* Sn (Fm-3m), neutral interstitial H (Hᵢ), 27-atom cell: r2SCAN meta-GGA electronic density of states near the Fermi level (within about 0.4 eV) 0.493 states/eV per atom
* NiFe (P4/nmm): GGA-PBE mean atomic volume 11.3 Å^3/atom [measured: NiFe (P4/mmm): volume 11.49 Å³/atom (diffraction)]
* Ga2AlN3 (Cm), neutral N vacancy (site 3 of 6), 36-atom cell, from the pure elements: GGA-PBE E_f 3.53 eV
* In₂Ga₃As₅ (P1), neutral In on the As site (InAs) (site 1 of 5), 30-atom cell: GGA-PBEsol average outward displacement of the defect's nearest neighbors 0.109 Å, max. displacement of host atoms 0.269 Å
* CdSb-type ZnAs, (010) surface plane, 11.0 Å film: GGA-PBE ionization potential 4.73 eV
* C₃Si (P-4m2), neutral C-site vacancy (VC) (next to 2 C and 2 Si), under +1% of biaxial strain in the (001) plane, 32-atom cell: HSE06 hybrid DFT calculated width of the largest electronic gap close to EF 0.746 eV, calculated gap between the highest occupied and lowest unoccupied levels 0.000 eV, maximum atom-resolved spin moment 0.000 μ_B
* cubic AlAs, (110) surface plane, 4.0 Å film: GGA-PBE specific surface energy 0.57 J/m²
* SrCaPb₆ (P4/mmm): r2SCAN meta-GGA theoretical density 9.270 g/cm3, average distance from each atom to its closest neighbor 3.462 Å, Sr–neighbour distance averaged over the 12 closest atoms 3.545 Å, Ca–neighbour distance averaged over the 12 closest atoms 3.484 Å